DFT results

1. Sn2Si3Ge5 [C2]: GLLB-SC (remark: doubtful) effective mass of electrons 0.27 m₀
2. Si2CGe [R3m], under biaxial strain of -1% in the (0001) plane: DFT-LDA V/N 14.3 Å³ per atom
3. HgNaAs3O6 [R3]: MACE-MPA-0 (machine-learned potential) E_f -1.21 eV per atom
4. Sc3C2F [P-3m1], P3m1 configuration, 33% heteroatomic pairs: HSEsol computed bandgap 1.16 eV
5. ZnSiS3 [R3c]: DFT (PBE) polycrystalline shear modulus in the Voigt-Reuss-Hill approximation 26.14 GPa, modulus of elasticity (Hill average) 70.42 GPa, elastic stiffness c11 143.4 GPa, elastic stiffness c12 79.10 GPa, elastic stiffness c13 33.60 GPa
6. titanium tantalum niobium boride Ti2TaNbB8 [Pmmm], under biaxial strain of +1.5% in the (100) plane: DFT (PBEsol) first-shell Nb bond distance (max.) 2.463 Å, ε⊥ (normal to the (100) plane) -0.562 %
7. niobium titanium oxide NbTi3O8 [P2/m]: DFT (PBEsol) E_f -3.02 eV per atom
8. Ti3IrSi4 [Pm]: r2SCAN meta-GGA a-axis length 4.911 Å, unit-cell edge length b 3.759 Å, c lattice constant 6.215 Å, volumetric mass density 6.489 g/cm^3, mean NN distance 2.475 Å, conventional unit cell angle β 91.64 °
9. w-InN, under biaxial strain of +1.2% in the (0001) plane: DFT (PBEsol) (remark: without LO-TO splitting) maximum zone-center phonon frequency (no LO-TO splitting) 539 cm^-1; vs experiment: InN (F-43m): highest zone-centre phonon = 457 cm⁻¹ (film, Raman scattering)
10. In2TeS [Ima2]: r2SCAN meta-GGA first-shell Te bond distance (max.) 2.825 Å
11. NbTaCSi [R3m], at 5 GPa: r2SCAN meta-GGA V/N 13.8 Å³ per atom
12. HfSeTe [Cm], Cm order with 54% unlike pairs: PBE+D3(BJ) E_f -1.06 eV per atom
13. niobium phosphide Nb5P6 [P6_3/mcm]: rSCAN computed bandgap 0.00 eV
14. Ti3Pt3GeSi2 [P-6]: SevenNet-0 (machine-learned potential) V/N 15.5 Å³ per atom
15. SnO2 [P3221]: PBE0 computed bandgap 4.14 eV; vs experiment: SnO2 (phase not stated): band gap = 3.5 eV (before swift heavy ion irradiation)
16. α-quartz SiO2 [P3_221]: Vashishta (force field) V/N 12.6 Å³ per atom; vs experiment: volume = 12.56 Å³/atom (diffraction)
17. Ge3Si [P3m1]: AM05 V/N 22.3 Å³ per atom
18. Ga3Y4BN8 [Pm]: DFT (PBEsol) (remark: doubtful) harmonic mean of the directional hole effective masses 1.886 m₀
19. potassium scandium oxide KScO2 [R-3m], (0001) biaxial strain, ε∥ = +1.6%, ε⊥ = 0: DFT (PBE) (remark: without LO-TO splitting) maximum zone-center phonon frequency (no LO-TO splitting) 490 cm^-1
20. GeSiO4 [I-4], uniaxial [100] strain of -2%: MACE-MPA-0 (machine-learned potential) V/N 16.0 Å³ per atom
21. V2ScN2Br [P-6m2]: DFT (PBEsol) a-axis length 3.068 Å, c lattice constant 9.282 Å, volumetric mass density 5.589 g/cm^3, mean NN distance 2.087 Å, shortest V–neighbor distance in the first coordination shell 1.977 Å, first-shell V bond distance (max.) 1.977 Å
22. In2SeS [R3m]: PBE+D3(BJ) B0 28 GPa
23. Hf2GeSiO8 [P-4m2], at 1.5 GPa: DFT (PBE) a-axis length 3.389 Å, c lattice constant 10.93 Å, volumetric mass density 7.751 g/cm^3, mean NN distance 1.918 Å, mean distance d_avg of the 4 nearest atoms from the Ge site 1.901 Å
24. SiGe [P2/c], +4.5% biaxial strain in the (001) plane: DFT (PBE) mean density of states in a window of roughly ±0.2 eV centred on EF 0.401 states/eV per atom, elastic strain energy 32.46 meV/atom, average in-plane stress (σxx + σyy)/2 (tensile > 0) 5.757 GPa